triclinic IrMnB2P2 [P1, #1], S incorporated on the B sublattice (6-fold site), 1 of 12 replaced; GGA-PBEsol; ΔE_sub: -0.76 eV
orthorhombic MoHfP2 [Imm2, #44], (0 1 0) face, 3.4 Å thick film; GGA-PBE; surface energy per unit area: 1.89 J/m²
tetragonal Al4CuRu [I422, #97], neutral C interstitial, cell size N_atoms = 24; GGA-PBEsol; D(E) averaged from about 0.4 eV below to about 0.4 eV above EF: 0.412 states/eV per atom
wurtzite zinc sulfide, (10-10) face, 13.1 Å thick film; PET-OMAD-S (machine-learned potential); surface energy per unit area: 0.46 J/m²
AlIn2Ga2P5 [I-4m2]; DFT-LDA; theoretical band gap: 1.10 eV
monoclinic Al2GaIn2As5 [Cm, #8], Pb incorporated on the In sublattice (site 2 of 2), 1 of 6 replaced; GGA-PBEsol (remark: doubtful); total spin magnetic moment of the cell: 0.263 μ_B; max. atomic spin moment ms: 0.028 μ_B
trigonal Pb6S5Se [P-3m1, #164], (10-10) face, 7.3 Å thick film; MACE-MPA-0 (machine-learned potential); surface energy per unit area: 0.29 J/m²
Al [Fm-3m], (111) surface, 6.9 Å film; RPBE+D3 (remark: doubtful); D(E) averaged from about 0.2 eV below to about 0.2 eV above EF: 0.359 states/eV per atom
monoclinic Sb4As3Br3 [C2/m, #12], two-dimensional (2D) nanosheet, 1 monolayer; DFT-LDA; D(E) averaged from about 0.2 eV below to about 0.2 eV above EF: 0.129 states/eV per atom
monoclinic ZnSiS3 [Cc, #9], (0 1 0) face, 11.1 Å thick film; HSE06@PBE; theoretical direct band gap: 3.174 eV
orthorhombic ScLa3O6 [Amm2, #38], F incorporated on the O sublattice (next to 5 La, 2 O and 1 Sc), 8.33% F doping; r2SCAN meta-GGA; total spin magnetic moment of the cell: 1 μ_B; max. atomic spin moment ms: 0.161 μ_B
zinc-blende indium antimonide [F-43m, #216], (1 1 0) face, 11.5 Å thick film; MS2; ionization potential (IP): 4.65 eV [lab value: ionisation energy = 4.77 eV (single crystal, (110) face, photoelectric threshold)]
orthorhombic Zn2SrBaO2S2 [Amm2, #38], (0 1 0) face, 5.8 Å thick film; GGA-PBE; conduction band minimum below the vacuum level: 2.07 eV
tetragonal SnTiSr2O6 [I4/m, #87]; GGA-PBE; lattice parameter a: 5.645 Å; unit-cell parameter c: 8.110 Å; crystal density: 5.625 g/cm3; mean NN distance: 2.112 Å; separation of the closest pair of atoms: 1.973 Å
trigonal Al3PAs2 [P3m1, #156], neutral Al monovacancy (next to 3 As and 1 P), relative to the pure elements, supercell of 24 atoms; PET-OMat-S (machine-learned potential); defect formation energy: 4.05 eV
TaSi4C5 [R3m], neutral C vacancy (site 2 of 5), 40-atom cell, from the pure elements; r2SCAN meta-GGA; defect formation energy: 1.14 eV
cubic cobalt [Fm-3m, #225]; GGA-PBEsol; D(E) averaged from about 0.4 eV below to about 0.4 eV above EF: 1.143 states/eV per atom; spin polarization around the Fermi energy: -60.81 %; max. atomic spin moment ms: 1.604 μ_B; direction-averaged Drude plasma frequency: 7.504 eV; ⟨ρλ⟩ (orientational average): 4.460 10⁻¹⁶ Ω m² [lab value: Co (P63/mmc): plasma energy = 3.97 eV (Drude fit by eye to infrared optical constants), product of resistivity and mean free path = 12.2 10⁻¹⁶ Ω m² (film, by Fuchs' model, Fuchs-Sondheimer fit of resistivity against thickness); Co (cubic close-packed (fcc), nanocrystalline, Fm-3m): ordered moment = 1.8 μB (film, 21.6 nm, for Co, 300 K, SQUID magnetometry)]
tetragonal Al3BN4 [P-42m, #111], Be incorporated on the Al sublattice (site 2 of 2), +2.4% biaxial strain in the (001) plane, 1/12 doping; HSEsol (remark: doubtful); total spin magnetic moment of the cell: 0.250 μ_B; max. atomic spin moment ms: 0.038 μ_B
orthorhombic NiCo3Si8 [Cmmm, #65], neutral antisite Ni on the Si sublattice (next to 2 Co and 2 Ni), cell size N_atoms = 24; GGA-PBEsol; mean outward relaxation of the nearest neighbours around the defect: 0.040 Å; displacement d_max of the most displaced host atom: 0.042 Å
monoclinic VTaO5 [P21/m, #11], (0 1 0) face, 9.3 Å thick film; GGA-PBE; ionization potential (IP): 6.44 eV
rhombohedral AlInSe3 [R3c, #161], (11-20) face, 10.0 Å thick film; PW91 (remark: doubtful: it includes the strain energy of another functional's geometry); surface energy per unit area: 0.23 J/m²
orthorhombic NbTaN2 [Cmc21, #36], Hf incorporated on the Ta sublattice, 1 of 8 replaced; vdW-DF-cx; theoretical energy gap between occupied and unoccupied states: 0.000 eV
orthorhombic NbTa2Si6 [C222, #21], neutral Nb monovacancy, relative to the pure elements, supercell of 36 atoms; optB88-vdW (remark: doubtful: it includes the strain energy of another functional's geometry); defect formation energy: 3.31 eV
orthorhombic AlGa2As3 [Imm2, #44], (0 1 0) face, 12.1 Å thick film; HSE06@PBE; conduction band minimum below the vacuum level: 3.90 eV
NiAs-type manganese telluride; DFT-LDA (remark: not the ground state); D(E) averaged from about 0.4 eV below to about 0.4 eV above EF: 0.939 states/eV per atom; spin polarization around the Fermi energy: -28.63 %; max. atomic spin moment ms: 3.534 μ_B [lab value: ordered moment = 5 μB (NiAs type, for Mn)]
Al4BSb3As2 [Cm]; DFT-LDA (remark: doubtful: it includes the strain energy of another functional's geometry); formation energy referenced to the Imm2 phases of Al4BSb5 and Al4BAs5: 0.341 meV atom⁻¹
alpha-quartz silica; DFT-LDA; formation energy from the elements: -3.06 eV per atom [lab value: formation enthalpy = -911 kJ/mol (α-quartz, 298 K)]
monoclinic tellurium trioxide [C2/m, #12]; GLLB-SC; theoretical band gap: 4.14 eV [lab value: TeO3 (R-3c): band gap = 3.1 eV (reanalysis of a published diffuse reflectance spectrum)]
orthorhombic TiHfSi2 [Pmn21, #31]; GGA-PBEsol; formation energy from the elements: -0.86 eV per atom
monoclinic GeSiN2O [Cc, #9], (0 1 0) face, 11.4 Å thick film; GGA-PBE; surface energy per unit area: 1.73 J/m²
Sn3SiO8 [R-3], neutral O vacancy (next to 3 Sn), 24-atom cell, from the pure elements; WC (remark: doubtful: it includes the strain energy of another functional's geometry); defect formation energy: 3.36 eV
MgGeTi2O6 [R3]; GGA-PBEsol; εs: 87.7